DFT results

* Ruddlesden-Popper barium orthoplumbate (I4/mmm): r²SCAN+rVV10 theoretical density 7.39 g/cm^3, formation energy ΔEcp relative to the most competing phases -27 meV per atom, cohesive energy (E_coh) 5.00 eV atom⁻¹; vs experiment: density = 7.34 g/cm³ (tetragonal)
* Si: the Si(001) surface with 2 Br and 1 H added, and 2 Si removed, structure 5c6a05: r2SCAN energy relative to the initial configuration 0.11 eV
* YCuPb (P63mc), (10-12) slab: r2SCAN (remark: on the Cu side of (10−12), nearest to Cu) dissociative chemisorption energy of CH4 with fragments on neighbouring sites at the r²SCAN level -1.06 eV
* Na3AsS4 (P-421c): r2SCAN net spin moment 0.00 μB/atom
* surface of H3C–Si–O–Si(O)–CH3 dimers: PBE strain and steric energy 0.92 eV per dimer, ionisation energy I 4.01 eV
* LiCuNb2S4 (R-3m), face: (0 0 1): a learned potential, on slabs that it relaxed and DFT didn't average surface energy of the equilibrium crystal shape from slabs relaxed with a machine-learned potential rather than DFT 1.24 J m⁻², Wulff area fraction of the main facet family from slabs relaxed with a machine-learning potential but not with DFT 39 %, Wulff shape flatness (MLIP-relaxed slabs, no DFT relaxation) 1.52, elongation of the equilibrium crystal shape from slabs relaxed with a machine-learned potential rather than DFT 1, sphericity Ψ of the Wulff construction from slabs optimized with a machine-learned interatomic potential and not with DFT 0.89, area fraction of {001} facets in the Wulff shape (MLIP-relaxed slabs, no DFT relaxation) 39 %
* CaZnSi (P63/mmc): r2SCAN net spin moment 0.00 μB/atom
* Pt(111)-supported Au3Pd with an interlayer of Re (200 °C): RPBE harmonic vibrations C–O stretching frequency of atop CO 2061 1/cm
* ScOF (R-3m): r²SCAN+rVV10 theoretical density 4.13 g/cm^3, formation energy ΔEcp relative to the most competing phases 67 meV per atom, cohesive energy (E_coh) 6.71 eV atom⁻¹
* LaNi2Si2 (I4/mmm), (103) slab, spin-paired calculation: r2SCAN surface energy γ 1.44 J m⁻²
* perovskite cadmium metastannate: HSE06 theoretical lowest direct bandgap 2.57 eV; vs experiment: optical gap = 3.0 eV (at an unstated temperature)
* CuGaSe2 with P impurities at 10^19 cm⁻³, obtained under growth conditions of T = 800 °C, anion share 1 and Cu share 1: r²SCAN acceptor ionization energy 0.0408 eV